First-principles data

Within SCAN, Mo₃Se₃Te₅Ti [P3m1, #156] (remark: doubtful: it includes the strain energy of another functional's geometry) is found to have a formation energy from the elements of -0.51 eV/atom.
Within DFT-r2SCAN, Sb₄Sn₃ [I-43d, #220] (at 20 GPa) is found to have a density of states N(E) averaged over approximately E_F ± 0.4 eV of 0.492 states/eV per atom.
Within DFT-PBEsol, Ni3Sn2Bi2 [Cm] (at 9 GPa) is found to have a density of states N(E) averaged over approximately E_F ± 0.2 eV of 0.392 states/eV per atom.
Within PW91, cubic Lu₂O₃ is found to have an average volume per atom of 14.3 A^3/atom. As measured, it has a volume of 14.04 Å³/atom (diffraction).
GeNb₉Ni₄ [I4/mcm, #140] was studied in DFT-PBE, where its cell parameter a equals 13.23 Å and its lattice constant c equals 5.073 Å.
Within DFT-r2SCAN, BiNaS₂ [R-3m, #166] (remark: doubtful) is found to have a hole effective mass m_h* harmonically averaged over directions of 0.853 m_e.
Within DFT-PBEsol, PdNiGe2 [Pmc21] (-2.25% uniaxial strain along [010]) is found to have a density of states N(E) averaged over approximately E_F ± 0.2 eV of 0.248 states/eV per atom, a strain energy of 2.786 meV per atom and a uniaxial normal stress (compression negative) of -2.537 GPa.
Within DFT-PBEsol, wurtzite InN is found to have an average volume per atom of 15.5 A^3/atom. Experimentally, it has a volume of 15.39 Å³/atom (diffraction).
Within DFT-PBEsol, In2Al2AsSb3 [R3m] is found to have a density of states N(E) averaged over approximately E_F ± 0.2 eV of 0.032 states/eV per atom.
Within DFT-PBEsol, NbN [Fm-3m] is found to have a B_0 of 337 GPa. In the lab, it shows a bulk modulus of 319 GPa (on a polycrystal).
Pt2InP [Pmn21] (-2% uniaxial strain along [001]) was studied in PET-OMAD-S (machine-learned potential), where its strain energy equals 2.544 meV per atom and its uniaxial normal stress (compression negative) equals -2.466 GPa.
ilmenite-type LiNbO3 [R-3] was studied in DFT (LDA), where its average volume per atom equals 10.6 A^3/atom. Experiment gives LiNbO3 (R-3) a volume of 11.26 Å³/atom (diffraction).
Within DFT-PBEsol, RuVCN [P3m1] (on the lattice of RuMoCN) is found to have a calculated band gap E_g of 0.00 eV.
ScNbO4 [P-4m2] (at 8 GPa) was studied in PET-OMat-S+D3(BJ) (machine-learned potential), where its average volume per atom equals 10.3 A^3/atom.
Within DFT-PBE, IO₄Rb [F-43m, #216] (remark: doubtful) is found to have a formation energy from the elements of -0.46 eV/atom.
Within DFT-PBEsol, Cl₂Sr [Pnnm, #58] is found to have a lowest zone-center optical phonon frequency (negative if imaginary) of 28.29 cm^-1.